Calculated properties

Calculations on HfSi5N8 (Pm) with PET-OMAD-S (machine-learned potential) (remark: without LO-TO splitting) yield an ω_max(Γ) of 1088 cm⁻¹.

With GGA-PBEsol, we obtain for Ga4Sb3Bi (P1) (Cm chemical order, 42% hetero-pairs) an E − E(Pm ordering) of 0.599 meV/atom.

Calculations on defect chalcopyrite CdGa2Se4 (I-4) (biaxially strained by +3% in the (001) plane) with GGA-PBEsol yield an atomic volume of 26 Å³/atom. Experiment gives unstrained CdGa2Se4 (I-4) a volume of 25.28 Å³/atom (diffraction).

With vdW-DF2, we obtain for HfZr2GeO8 (Cm) an atomic volume of 14 Å³/atom.

Calculations on NbMoSe3S (P3m1) (under biaxial strain of +3% in the (0001) plane, other dimensions fixed) with r2SCAN+rVV10 (remark: doubtful: it includes the strain energy of another functional's geometry) yield a strain-induced change in total energy of 0.841 meV/atom.

Calculations on Sr2ZrLaO6 (Fm-3m) with r²SCAN yield an electronic DOS in a window of about ±0.2 eV centered on the Fermi energy of 0.682 states/eV per atom.

Calculations on Pb3C2Ge (Imm2) with GGA-PBEsol yield an electronic DOS in a window of about ±0.2 eV centered on the Fermi energy of 0.164 states/eV per atom.

Calculations on Na2H2SbCl (Pm) (at a pressure of 2 GPa) with GGA-PBE yield an electron band mass of 0.13 m_0.

With GGA-PBE, we obtain for a freestanding sheet of Bi2InSbTe6 (isotropic in-plane strain of +0.5%) (remark: doubtful) an electron affinity (EA) of 4.9 eV.

With rigid-ion Morse (force field), we obtain for Ba2ZrTiO6 (Fm-3m) (at a pressure of 20 GPa) an atomic volume of 12 Å³/atom.

With WC, we obtain for Ru2CoNi (Pmm2) an electronic DOS in a window of about ±0.2 eV centered on the Fermi energy of 1.262 states/eV per atom, a mean magnitude of the group velocity on the Fermi surface of 2.698 10⁵ m/s, a near-EF spin polarization of -7.85 % and a maximum site-projected spin moment of 1.218 μ_B.

With GGA-PBE, we obtain for Cu6InBi (Pmm2) (under biaxial strain of +3.6% in the (001) plane, other dimensions fixed) a theoretical band gap of 0.0 eV.

Calculations on ordered AlSe0.75S0.25 (P3m1) with PBE+D3(BJ) yield an electron band mass of 0.77 m_0.

Calculations on GaAl2As3 (P3m1) (on the lattice of GaAl2P3) with GGA-PBE yield a theoretical smallest direct gap of 1.665 eV.

With r²SCAN, we obtain for 2H delafossite CuGaO2 (biaxially strained by +1% in the (0001) plane) a softest optical mode frequency at q = 0 (negative if unstable) of 52.63 cm⁻¹, an average ε∞ of 5.426 and a directionally averaged long-wavelength refractive index of 2.329.

With GGA-PBEsol, we obtain for rutile-type PdF2 a softest optical mode frequency at q = 0 (negative if unstable) of -26.48 cm⁻¹.